DFT results

Compound & Space group & expt. & Functional & Remark & Result \\
\hline
W2MoSi & No. 131 & - & HSE06 & - & DOS within ~0.2 eV of E_F 0.332 states/eV per atom \\
Ca3CdF8 & Pm-3m & - & LDA & - & ΔE_mix vs. Fm-3m CaF2 and Fm-3m CdF2 3.073 meV atom⁻¹ \\
Pb2Hg2Se3Te & No. 156 & - & r2SCAN & - & heat of formation -0.3 eV/atom \\
CaCu & No. 221 & - & BEEF-vdW & without LO-TO splitting & highest-frequency Γ mode without LO–TO splitting 149 1/cm \\
CaIr2O6 & No. 162 & - & rSCAN & - & DOS within ~0.2 eV of E_F 0.507 states/eV per atom; electron spin polarization in an energy window around E_F -90.68 %; maximum local spin moment 1.093 μB \\
tin disulfide & No. 227 & SnS2 (P-3m1): thermal conductivity 3.45 W/(m K) (nanostructure, 16 nm, in the basal plane, 295 K, microfabricated thermoelectric measurement platform) & PET-OMat-S (machine-learned potential) & - & average lattice thermal conductivity at 300 K 5.120 W/mK; directionally averaged lattice thermal conductivity at 300 K without isotope scattering 5.208 W/mK \\
InCu3S2 & No. 12 & - & PET-OMat-S (machine-learned potential) & - & volume 18 Å³/atom \\
NiPd2Zn & Fm-3m & - & HISS & - & volume 14 Å³/atom \\
calcium orthovanadate & No. 12 & - & vdW-DF-C09 & - & volume 13 Å³/atom \\
NaIrSSe & No. 160 & - & MS-PBEl & - & volume 23 Å³/atom \\
PtAu2Cu9 & No. 164 & - & PBEsol & - & volume 13 Å³/atom \\
Pb2BiInS5 & No. 36 & - & r2SCAN & doubtful & effective mass of electrons 0.36 m_0 \\